Calculated properties

SrFeRhAs₂ (space group #5) | r2SCAN meta-GGA | volume 19 Å³ per atom
LuNiGa₅ (space group #123), ε_biax = +3% in the (001) plane | r2SCAN+SOC | volume 17 Å³ per atom
CaMnPH (space group #186) | DFT (PBEsol) (remark: not the ground state) | volume 16 Å³ per atom
Ga₅Al₂As₄P₃ (space group #160) | DFT (PBEsol) | volume 22 Å³ per atom
Cs2Rb2Mg4Sb3As (space group I4mm) | HSE06 hybrid DFT | volume 34 Å³ per atom
PuRh₃ (space group #221), ε_biax = +1.2% in the (111) plane | HSE06 hybrid DFT (remark: doubtful: the cells may be in different spin or electronic states, so their differences needn't come from the stated change) | volume 16 Å³ per atom [measured: unstrained PuRh3 (Pm-3m): volume = 16.51 Å³/atom (diffraction)]
SrMgHg₂In₂ (space group #164) | HSE06 hybrid DFT | volume 27 Å³ per atom
rhombohedral LaFeO3 (space group R-3c), +2% uniaxial strain along [11-20] | r2SCAN meta-GGA | volume 12 Å³ per atom [measured: unstrained LaFeO3 (Pnma): volume = 12.11 Å³/atom (diffraction)]